Computed values

Compound & Symmetry & System & Theory & Net moment [μB per atom] & measured \\
\hline
CaPbV2O6 & Amm2 & - & r²SCAN & 0.00 & - \\
rhombohedral Tl2MnC2O6 & R-3, No. 148 & - & PBE+U & 0.00 & - \\
orthorhombic strontium rhodium cobalt carbide Sr5Rh12Co2C10 & Fmmm, No. 69 & - & GGA-PBE & 0.00 & - \\
monoclinic VCuI2F & C2/m, No. 12 & at p = 1.5 GPa & GGA-PBEsol & 0.00 & - \\
trigonal strontium cobalt vanadium oxide Sr3CoV2O9 & P-3m1, No. 164 & - & PBE+U & 0.20 & - \\
trigonal gadolinium lutetium oxide GdLuO3 & P3m1, No. 156 & - & GGA-PBE & 1.40 & - \\
Fe3CoPdNi & P4mm & - & GGA-PBE & 1.84 & - \\
tetragonal Fe-Co-Ni compound Fe2Co3Ni3 & P-4m2, No. 115 & (001) in-plane biaxial strain of -1% & LDA & 1.41 & - \\
L10 FePt & P4/mmm & at 1.5 GPa & WC & 1.67 & FePt (P4/mmm) at ambient pressure: net moment = 1.7 μB/atom \\
orthorhombic vanadium tantalum oxide VTaO4 & Cmc21, No. 36 & at p = 5 GPa & r2SCAN+rVV10 & 0.33 & - \\
cubic cesium copper fluoride Cs2CuF6 & Fm-3m, No. 225 & -3% strain along [111], no Poisson relaxation & vdW-DF-cx & 0.00 & - \\
monoclinic Mn-Co-Sn compound MnCoSn2 & P2/m, No. 10 & - & LDA & 0.64 & - \\
cubic Tm-Au-In compound TmAu2In & Fm-3m, No. 225 & same cell size and shape as TmCu2In & r²SCAN & 0.41 & - \\
tetragonal Li2VSiO5 & P4/nmm, No. 129 & - & r²SCAN & 0.11 & - \\
Fe3Co3Ga2C & P4mm & - & GGA-PBE & 0.80 & - \\
tetragonal sodium lanthanum vanadium oxide NaLaVO4 & P4/nmm, No. 129 & - & r²SCAN & 0.00 & - \\